First-principles data

PET-OMat-S+D3(BJ) (machine-learned potential) run on InSbS3 (space group Cm) finished: volume = 23.1 Å³ per atom
r2SCAN meta-GGA run on K2MoO3S (space group P-1), F substituting for S, 1 in 4 finished: net spin moment of the cell = 1 μB, largest spin moment on one atom = 0.375 μB
r²SCAN+SOC run on La₆Rh₂CoPt (space group R3), silver substituting for rhodium (next to 1 Co and 6 La), 1 of 8 replaced finished: density of states within about 0.4 eV of the Fermi level = 0.745 states/eV per atom
r²SCANh run on NaLa2FeO6 (space group R-3), neutral H interstitial, 30-atom cell finished: calculated widest gap near the Fermi level = 0.809 eV, calculated gap between filled and empty levels = 0.478 eV, net spin moment of the cell = 8 μB, largest spin moment on one atom = 2.646 μB
HISS+SOC run on (11-20)-oriented Ta₂VC₂ surface (space group R-3m), film 7.7 angstroms in thickness finished: work function = 3.43 eV
r2SCAN meta-GGA run on CsCrVCl₆ (space group P312) finished: largest spin moment on one atom = 2.967 μB
HSE06 hybrid DFT run on (101)-oriented Fe₅Ir surface (space group P4/mmm), film 8.0 angstroms in thickness finished: net magnetic moment = 2.73 μB per atom
DFT (PBEsol) run on MgZrGa₂ (space group P4/mmm) finished: density of states within about 0.4 eV of the Fermi level = 0.325 states/eV per atom
HSE03 run on (100)-oriented CdZn₄O₅ surface (space group I-4), film 3.7 angstroms in thickness finished: electron affinity = 4.49 eV
HSE06 hybrid DFT run on AuAl (space group Pnma), (100) surface, 9.3 Å film (remark: doubtful: it includes the strain energy of another functional's geometry) finished: surface energy = 1.24 J/m²
r²SCAN+rVV10 run on TiTa₄NbC₆ (space group P3m1), neutral antisite tantalum on the niobium sublattice, 48-atom supercell finished: density of states within about 0.4 eV of the Fermi level = 0.308 states/eV per atom
r²SCAN+rVV10+SOC run on Ba₂Zn₄Ga₃Ge (space group C222), neutral antisite germanium on the gallium sublattice (5-fold site), 30-atom supercell, referenced to the pure elements (remark: doubtful: it includes the strain energy of another functional's geometry) finished: formation energy = -0.36 eV
HSE06 hybrid DFT run on SrBeAsH (space group P4/nmm), neutral H vacancy, 32-atom cell finished: calculated widest gap near the Fermi level = 1.479 eV, calculated gap between filled and empty levels = 0.000 eV
MACE-MPA-0 (machine-learned potential) run on (10-10)-oriented BaCa₆ surface (space group R-3), film 9.5 angstroms in thickness finished: surface energy = 0.37 J/m²
DFT (PBEsol) run on (100)-oriented LaScPt₂Zn surface (space group I-4m2), film 6.1 angstroms in thickness finished: density of states within about 0.2 eV of the Fermi level = 0.643 states/eV per atom
r2SCAN meta-GGA run on Hf₅Co₄Pd (space group P4/mmm), neutral hafnium vacancy (site 3 of 3), 40-atom supercell, referenced to the pure elements finished: formation energy = 2.50 eV
DFT (PBEsol) run on (100)-oriented LaCuS₂ surface (space group Pnma), film 14.3 angstroms in thickness finished: surface energy = 0.52 J/m²
DFT (PBEsol) run on (11-20)-oriented BaOsF₆ surface (space group R-3), film 11.2 angstroms in thickness finished: work function = 5.22 eV
r²SCAN+rVV10 run on Cu2CdGeS3Se (space group Cm), (010) surface, 11.7 Å film finished: ionization potential = 5.65 eV
DFT (PBEsol) run on Pd₃AuSn₂Sb₆ (space group R-3), cadmium substituting for palladium, 1 of 6 replaced finished: density of states within about 0.4 eV of the Fermi level = 0.457 states/eV per atom
BEEF-vdW run on ZnGaSnSb3 (space group Imm2), (100) surface, 8.8 Å film finished: density of states within about 0.2 eV of the Fermi level = 0.263 states/eV per atom
DFT (PBEsol) run on Sr4Zn (space group Pm-3m), Al substituting for Zn, 1 in 8 finished: density of states within about 0.4 eV of the Fermi level = 1.330 states/eV per atom
vdW-DF-cx run on (110)-oriented Mg₃La₄Y surface (space group P4/mmm), film 13.6 angstroms in thickness finished: work function = 2.29 eV
PBEsol+DMFT run on Ba₃TaNbCrO₉ (space group P3m1) finished: largest lasting moment of a d shell in the paramagnet = 2.820 μB, largest instantaneous moment of a d shell = 2.973 μB
DFT (PBEsol) run on TmH3 (space group P63/mmc), Sr substituting for Tm, 1 in 6 finished: lattice constant a = 3.619 Å, lattice constant c = 6.546 Å, mean distance from the doped site to its 11 nearest neighbours = 2.409 Å, change in volume per atom = 5.554 %
r²SCAN-L run on WMoSe2Te2 (space group Cm), sheet, 2 layers finished: mean electron effective mass = 0.55 electron masses
DFT-LDA run on Pd₆Cu₂B (space group Fm-3m), nickel substituting for palladium, 1 of 24 replaced (remark: doubtful: it includes the strain energy of another functional's geometry) finished: substitution energy = 0.43 eV
OFR2 run on Ta2V3Mo (space group R-3m) (remark: doubtful: it includes the strain energy of another functional's geometry) finished: energy of mixing from TaV2 and TaMo2 in the Fd-3m structure = -93.18 meV/atom
r2SCAN meta-GGA run on lanarkite-type Pb₂MoO₅, hydrogen substituting for oxygen (site 3 of 4), 1 of 20 replaced (remark: doubtful: two programs disagree under PBEsol) finished: largest spin moment on one atom = 0.398 μB
DFT-LDA run on TiV5 (space group Cmmm), (100) surface, 10.8 Å film finished: density of states within about 0.2 eV of the Fermi level = 1.700 states/eV per atom
HSE06 hybrid DFT run on (100)-oriented Sc₃SnO surface (space group P4/mbm), film 12.3 angstroms in thickness (remark: doubtful: it includes the strain energy of another functional's geometry) finished: surface energy = 1.27 J/m²
TASK run on orthorhombic SiP₂ (space group Pnma), selenium substituting for phosphorus (site 1 of 4), 1 of 32 replaced finished: calculated widest gap near the Fermi level = 1.564 eV, calculated gap between filled and empty levels = 0.000 eV [experimental value: undoped SiP2 (Pnma): optical gap = 2.06 eV (5.5 K, A-exciton photoluminescence)]